Computed values

formula, symmetry, case, expt., theory, remark, result
rhombohedral CoNiSi4, "R-3m, rhombohedral", on the lattice of IrCoSi4, -, r2SCAN, -, DOS within ~0.4 eV of EF 0.229 states/eV per atom
rhombohedral FeO6Pb2Sn, "R-3, rhombohedral", R-3 order with 0% unlike pairs, -, rVV10, -, DOS within ~0.4 eV of EF 0.262 states/eV per atom; spin polarisation of the electronic states near the Fermi level -91.80 %; highest spin moment of any atom 1.603 Bohr magnetons
tetragonal AgCsF3, "I4/mcm, tetragonal", -, -, LDA, -, DOS within ~0.4 eV of EF 0.251 states/eV per atom
monoclinic Au4La3Pb4Y, "C2/m, monoclinic", -, -, PBEsol, -, DOS within ~0.4 eV of EF 0.459 states/eV per atom
tetragonal NbNi2Si10TaTi2, "I4/mmm, tetragonal", -, -, PBEsol, -, DOS within ~0.4 eV of EF 0.416 states/eV per atom; VRH shear modulus G 43.60 GPa; E_Hill 118.8 GPa; single-crystal elastic constant C11 285.4 GPa; single-crystal elastic constant C12 81.17 GPa; single-crystal elastic constant C13 76.65 GPa
tetragonal AlAs4In5P2, "P4mm, tetragonal", -, -, HSE06, -, DOS within ~0.4 eV of EF 0.353 states/eV per atom
trigonal Ag2CuSc3, "P-3m1, trigonal", -, -, PBEsol, -, DOS within ~0.4 eV of EF 0.949 states/eV per atom; VRH shear modulus G 34.63 GPa; E_Hill 92.55 GPa; single-crystal elastic constant C11 147.1 GPa; single-crystal elastic constant C12 73.26 GPa; single-crystal elastic constant C13 61.68 GPa
orthorhombic Mo5Ta6W, "Immm, orthorhombic", -, -, HSEsol, -, DOS within ~0.4 eV of EF 0.617 states/eV per atom
monoclinic HfSSe2TaTe, "Pm, monoclinic", +1.2% biaxial strain in the (001) plane, -, HSE06, -, DOS within ~0.4 eV of EF 0.376 states/eV per atom
tetragonal SeV3, "I-42m, tetragonal", +4.5% uniaxial strain along [001], -, AM05, -, DOS within ~0.4 eV of EF 0.960 states/eV per atom
tetragonal MgNi6ScTi4, "I4/mmm, tetragonal", -0.8% uniaxial strain along [110], -, PBEsol, -, "DOS within ~0.4 eV of EF 1.040 states/eV per atom; elastic strain energy 0.284 meV per atom; σ (uniaxial, tension positive) -0.676 GPa"
Sr4Ni3PdIn4, Pm, -2% biaxial strain in the (010) plane, -, PBEsol, -, DOS within ~0.4 eV of EF 0.633 states/eV per atom; mean in-plane stress (negative in compression) -1.644 GPa
tetragonal Au4Cr, "I4/m, tetragonal", spins 120° spiral, "Au4Cr (Au4X structure, I4/m): ordered moment 3.2 μB (for Cr, literature magnetic measurement)", r2SCAN, -, DOS within ~0.4 eV of EF 0.378 states/eV per atom; highest spin moment of any atom 3.802 Bohr magnetons; relative energy (ferromagnetic start = 0) -30.91 meV per Cr atom
monoclinic Ag8Al3Ga3, "Pm, monoclinic", Pm order with 29% unlike pairs, -, rMS-RPBEl, -, DOS within ~0.4 eV of EF 0.282 states/eV per atom
trigonal Hf5SSe4Te5, "P3m1, trigonal", on the lattice of Pt5SSe4Te5, -, r²SCAN+rVV10, -, DOS within ~0.4 eV of EF 0.228 states/eV per atom
monoclinic Fe4Ge3Si, "Cm, monoclinic", spins ferromagnetic, -, r2SCAN, -, DOS within ~0.4 eV of EF 0.536 states/eV per atom; spin polarisation of the electronic states near the Fermi level -34.08 %; highest spin moment of any atom 2.152 Bohr magnetons
trigonal AsCNbZr, "P-3m1, trigonal", -1.2% biaxial strain in the (10-10) plane, -, PBEsol, -, DOS within ~0.4 eV of EF 0.366 states/eV per atom; elastic strain energy 3.919 meV per atom; mean in-plane stress (negative in compression) -3.886 GPa
cubic GeNi2S4, "Fd-3m, cubic", +1.5% biaxial strain in the (001) plane, -, optB88-vdW, -, DOS within ~0.4 eV of EF 0.698 states/eV per atom
hexagonal C2SiTi3, "P63/mmc, hexagonal", -, -, r2SCAN, -, DOS within ~0.4 eV of EF 0.302 states/eV per atom
Ni2Mo3O8, P63mc, -2% biaxial strain in the (0001) plane, "unstrained Ni2Mo3O8 (hexagonal, polar honeycomb M2Mo3O8 type, P63mc): ordered moment 1.1 μB (single crystal, for Ni, 2 K, single-crystal neutron diffraction)", r2SCAN, doubtful: this method may have relaxed the cell to another structure than the given one, DOS within ~0.4 eV of EF 0.231 states/eV per atom; spin polarisation of the electronic states near the Fermi level -75.43 %; highest spin moment of any atom 1.645 Bohr magnetons; elastic strain energy 10.81 meV per atom; mean in-plane stress (negative in compression) -7.877 GPa
rhombohedral Ag8In3Sn, "R3m, rhombohedral", +3% uniaxial strain along [0001], -, PBEsol, doubtful, DOS within ~0.4 eV of EF 0.347 states/eV per atom
cubic Fe7LaO12, "Im-3, cubic", -, -, r2SCAN, -, DOS within ~0.4 eV of EF 0.539 states/eV per atom; spin polarisation of the electronic states near the Fermi level -51.64 %; highest spin moment of any atom 3.459 Bohr magnetons
hexagonal Co2Nb, "P63/mmc, hexagonal", -1% uniaxial strain along [0001], -, r2SCAN, -, DOS within ~0.4 eV of EF 1.314 states/eV per atom; spin polarisation of the electronic states near the Fermi level -12.03 %; highest spin moment of any atom 1.523 Bohr magnetons
triclinic C18H12N2Se2, "P-1, triclinic", -, -, mBEEF, -, DOS within ~0.4 eV of EF 0.059 states/eV per atom